1. B2 VRu: LDA+SOC electronic DOS in a window of about ±0.2 eV centered on the Fermi energy 1.662 states/eV per atom
2. γ′-GaSe (No. 166), -4.5% biaxial strain parallel to (0001): r2SCAN+D3(BJ) V/N 22.9 A^3/atom [experiment: unstrained GaSe (P63/mmc): volume 24.24 Å³/atom (diffraction)]
3. MgY₃O (No. 47): DFT-PBEsol formation energy -1.21 eV/atom
4. Fe₃PbSi₂ (No. 187): DFT (LDA) electronic DOS in a window of about ±0.2 eV centered on the Fermi energy 0.915 states/eV per atom, spin polarization near EF -43.65 %, max. atomic spin moment ms 1.495 Bohr magnetons